Calculated properties

Calculations on Mg3Sc4Rh (P4/mmm, #123) with HSE06 yield a calculated band gap of 0.00 eV.
Calculations on CdB2O4 (Cccm) (+0.8% uniaxial strain along [100]) with HSE06+BSE yield a refractive index at 589 nm including excitonic effects of 1.879.
With rVV10, we obtain for α-As2Te3 (C2/m) (-4.5% uniaxial strain along [001]) a cell volume per atom of 29.8 A^3/atom. As measured, unstrained As2Te3 (C2/m) has a volume of 28.45 Å³/atom (diffraction).
With LDA, we obtain for In2SiGeO6 (P31m) a hole eff. mass (directional harmonic avg.) of 0.919 mₑ, an isotropic shear modulus μ (Hill approximation) of 50.01 GPa, a Hill-averaged Young's modulus of 131.8 GPa, a maximum zone-centre vibrational frequency of the computational cell of 849.8 cm-1, a mixing energy relative to InGeO3 and InSiO3 in the P-31m structure of -13.44 meV/atom and a Poisson's ratio (Hill) of 0.318.